Calculated properties

compound, symmetry, functional, remark, calculated band gap [eV], measured
Ba4Ga4SnSe12, #114, HSE06, -, 2.43, band gap = 2.16 eV (tetragonal)
Er2(C2O4)(HPO3)2·4H2O, #2, r2SCAN, 4f levels left out, 4.28, -
Rb2MgU2Te6, #12, HSE06, -, 1.89, -
Fr2CdZn3F12, #166, HSE06, -, 0.00, -
Ca(H2PO4)2·H2O, P-1, HSE06, -, 7.54, -
Ag3Cd2Cl8, #12, HSE06, -, 0.65, -
Ba3CaPb2O6, #164, HSE06, -, 3.20, -
LaCe3N4, #65, HSE06, -, 0.00, -
BaPtSi, P21/c, r2SCAN, -, 0.00, -
ScTe (scandium monotelluride), #187, HSE06, -, 0.00, -
Ba2ZnPuS5, #36, HSE06, -, 1.40, -
Ag3Zn, #194, r2SCAN, -, 0.00, -
Zr3N4, Pnma, GW (G₀W₀@r2SCAN), -, 1.94, band gap = 1.8 eV (optical absorption)
Ca2SnS3, #71, r2SCAN, -, 1.65, -
BaAu2GeSe3S, #1, HSE06, -, 1.25, -
SnGeS4, #12, HSE06, -, 1.79, -
Yb(SeO3)F (ytterbium fluoride selenite), #2, HSE06, -, 4.15, -
C4H12AgNSe5, #9, HSE06, -, 1.95, -
C8H14I2N2, #64, HSE06, -, 1.73, -
SrCaBi, #129, HSE06, -, 0.00, -
BaTc(PO4)2, #12, r2SCAN, -, 1.97, -
LaTaRh2Sb2, #31, r2SCAN, -, 0.62, -
K2CoBr2F2, #12, HSE06, -, 4.69, -
La3ScAl2O9, #164, r2SCAN, -, 3.78, -